DFT results

Compound & Space group & Case & Functional & Remark & Result & measured \\
\hline
cubic magnesium germanide & - & (111) facet, 14.7 Å thin film & r2SCAN+D3(BJ) & doubtful: it includes the strain energy of another functional's geometry & E$_{surf}$ 0.80 J/m² & - \\
ZrRuPdGa & I-4m2 & neutral ruthenium antisite on the gallium site, periodic cell with 32 atoms & GGA-PBEsol & - & average DOS within approximately ±0.4 eV of the Fermi level 0.433 states/eV per atom & - \\
β-magnesium molybdate & - & nickel on the molybdenum site (site 2 of 2), substituted fraction x = 1/4 & GGA-PBEsol & doubtful & calculated largest spacing between adjacent energy levels near the Fermi level 1.703 eV & undoped MgMoO4 (C2/m): band gap = 4.97 eV (single crystal, optical absorption edge) \\
HfMgRh4Zn2 & P4/mmm, #123 & neutral vacancy on the hafnium sublattice, 32-atom cell, from the pure elements & SevenNet-l3i5 (machine-learned potential) & - & E$_{form}$ 4.66 eV & - \\
Co3Pd & - & (0001) film, about 8 Å thick, with W for the outermost Pd & TM & - & magnetic moment per atom 1.00 Bohr magnetons per atom & - \\
BeSn$_{2}$ZnTe$_{4}$ & P-1 & - & r²SCAN & - & average DOS within approximately ±0.4 eV of the Fermi level 0.250 states/eV per atom & - \\
PbF3 & Fm-3m & (001) surface, 18.0 Å film & LDA & - & E$_{vac}$ − E$_{CBM}$ 6.45 eV & - \\
Nb$_{2}$WSi$_{3}$Ge$_{3}$ & C2 & - & r2SCAN+SOC & - & V/N 14.9 Å^3/atom & - \\
GeBi4Se7 & P-3m1 & Pb substituting for Bi (site 2 of 2), 1 in 12 & vdW-DF2 & doubtful: it includes the strain energy of another functional's geometry & substitutional energy 0.19 eV & - \\
Ti$_{3}$Ta & Imm2 & - & GGA-PBEsol & - & V/N 17.0 Å^3/atom & - \\
KNa7O4 & Imm2 & - & GW (G₀W₀@r2SCAN) & - & calculated energy band gap 2.41 eV & - \\
TlOCl (thallium oxychloride) & - & sulfur on the chlorine site in a sheet, substituted fraction x = 1/8 & GGA-PBEsol & - & substitutional energy 2.44 eV & - \\
PdBiSe & P213 & - & SCAN & - & average DOS within approximately ±0.4 eV of the Fermi level 0.405 states/eV per atom & - \\
Co$_{7}$Al$_{11}$Ge & P1 & middle pair & LDA & doubtful: it includes the strain energy of another functional's geometry & pair binding energy (negative = bound) 0.206 eV & - \\
LaYMn$_{2}$Al$_{6}$ & Fm-3m & - & PET-OMat-S (machine-learned potential) & - & bulk modulus B 83 GPa & - \\
BaZn$_{2}$Sb$_{2}$ & Pnma & - & PET-OMAD-S (machine-learned potential) & - & enthalpy of formation -0.53 eV per atom & - \\
Ni$_{3}$AgSn$_{2}$Bi & Cm & (010) facet, 4.2 Å thin film & r²SCAN & - & E$_{surf}$ 0.87 J/m² & - \\
4Hb-tantalum disulfide & P6$_{3}$/mmc & calcium on the tantalum site (site 1 of 2), substituted fraction x = 1/12 & r2SCAN+rVV10+SOC & doubtful: it includes the strain energy of another functional's geometry & substitutional energy 0.13 eV & - \\
Mn$_{2}$FeNi & P4/mmm & copper on the iron site, substituted fraction x = 1/8 & GGA-PBEsol & - & substitutional energy 0.67 eV & - \\
Sr$_{9}$YAg$_{4}$Zn$_{2}$ & Cm & distant dopant pair & r²SCAN & - & a-axis length 15.70 Å; cell parameter along the b axis 11.91 Å; unit cell dimension c 11.90 Å; shortest Y–Y distance 5.850 Å & - \\
Au$_{3}$AgZn$_{4}$ & R-3m & (11-20) facet, 4.4 Å thin film & GGA-PBEsol & - & calculated energy band gap 0.00 eV & - \\
Co2B & I4/mcm & - & r²SCAN & - & average DOS within approximately ±0.2 eV of the Fermi level 0.535 states/eV per atom; spin polarization near the Fermi level -56.96 %; highest spin moment of any atom 1.378 Bohr magnetons & ordered moment = 0.8 μB (tetragonal CuAl2-type, for Co) \\
Ta$_{4}$ReMo$_{2}$Ir & Pmmm & - & r²SCAN & - & θ$_{D}$^el 363.0 K & - \\
Ca$_{8}$Ga$_{2}$Si & C2/m & (100) facet, 8.5 Å thin film & r²SCAN & - & mean nearest-neighbor separation 3.008 Å; film thickness (nucleus to nucleus) 8.476 Å; shortest interatomic distance d$_{min}$ 2.924 Å & - \\